Computed values

Ni2PtGa (P4/mmm) was studied in r²SCAN, where its zz component of the Ni electric-field-gradient tensor in its principal axis system equals 1.06 ×10²¹ V/m², its EFG asymmetry parameter η at the Ni site equals 0.24, its size of the Ni NMR quadrupolar coupling C_Q equals 4.14 MHz, its position of the highest-frequency peak in the nickel NQR spectrum equals 2.09 MHz, its zz component of the Ga electric-field-gradient tensor in its principal axis system equals 1.87 ×10²¹ V/m² and its EFG asymmetry parameter η at the Ga site equals 0.00.
Within r²SCAN, Fe3Co (Cmcm, no. 63) is found to have a ρ × λ (worst axis) of 12.8 ×10⁻¹⁶ Ω m² and a transport spin polarisation of 73 %.
Within r²SCAN + spin-orbit coupling, KCaCoH6 (F-43m, no. 216) is found to have a depth of the split-off band below the valence-band maximum of 0.10 eV, a spin splitting ΔE_VB of 22 meV and a spin-splitting energy ΔE (CB) of 0.00 meV.
K3BaCu7S6 (C2/m, no. 12) was studied in r²SCAN, where its bulk modulus divided by modulus of rigidity equals 1.85, its P-wave velocity V_P equals 4.14 km s⁻¹, its shear wave velocity equals 2.32 km s⁻¹, its Debye velocity equals 2.58 km s⁻¹, its Θ_D equals 277 K and its minimum lattice thermal conductivity κ_min equals 0.63 W/m-K.
Within r²SCAN, Hf2Co6B (P4/mmm) is found to have an unsigned on-site spin magnetic moment (Hf, w/ SOC) of 0.19 Bohr magnetons and a total spin magnetic moment with spin-orbit coupling of 3.00 μB per formula unit.
Within r²SCAN, the 119Sn Mössbauer effect in Ra2HfSnO6 (Fm-3m, no. 225) is found to have a δ(Sn) relative to CaSnO3 or SnO2 of 0.10 mm/s and a quadrupolar splitting for Sn of 0.00 mm/s.
Within r²SCAN, YAg2F6 (C2/m) (remark: elastically unstable) is found to have an elastic modulus c11 of 136 GPa, an elastic modulus c12 of 40.0 GPa, an elastic modulus c13 of 63.5 GPa, an elastic modulus c22 of 80.2 GPa, an elastic modulus c23 of 46.5 GPa and an elastic modulus c33 of 107 GPa.
Fe5Rh (C2/m) was studied in r²SCAN, where its magnetic moment per atom equals 2.46 μB per atom.
ZnIn2TeS3 (P1) was studied in r²SCAN+rVV10, where its electron effective mass equals 0.20 m_0.
SrHgGeSe4 (Ama2, no. 40) was studied in HSE, where its calculated E_g (direct) equals 1.98 eV, its calculated E_gap with SO coupling equals 1.94 eV and its calculated min. direct gap (incl. SOC) equals 1.94 eV. Experimentally, SrHgGeSe4 (Ama2) has a band gap of 2.42 eV (powder).
RuRhSb6 (C2/m, no. 12) was studied in r²SCAN+rVV10, where its ρ × λ (worst axis) equals 52.4 ×10⁻¹⁶ Ω m².
Cs2Ca2Si3O9 (Pc, no. 7) was studied in r²SCAN, where its calculated band gap equals 5.00 eV.
Yb (P6_3/mmc, no. 194) was studied in r²SCAN, where its plasma frequency equals 2.38 eV, its rms Fermi velocity ⟨v_F²⟩^(1/2) equals 2.62 ×10⁵ m/s, its product of electrical resistivity ρ and carrier mean free path λ equals 24.8 ×10⁻¹⁶ Ω m², its min. plasma freq. equals 2.33 eV, its ħω_p (max) equals 2.47 eV and its resistivity–mean free path product along the best axis equals 20.5 ×10⁻¹⁶ Ω m².
ordered Ta0.5Nb2.5W2 (P4/mmm, no. 123) was studied in r²SCAN, where its volume per atom equals 17.0 Å3/atom.
Li3TiF6 (C2/c) was studied in r²SCAN+U, where its mean atoms-in-molecules (AIM) charge on Li equals 0.92 e, its mean atoms-in-molecules (AIM) charge on Ti equals 2.21 e and its mean atoms-in-molecules (AIM) charge on F equals -0.83 e.
Within HSE, Bi2AlSe2BrCl4 (P-1) is found to have a calculated E_g (direct) of 2.32 eV, a calculated E_gap with SO coupling of 1.12 eV and a calculated min. direct gap (incl. SOC) of 1.62 eV.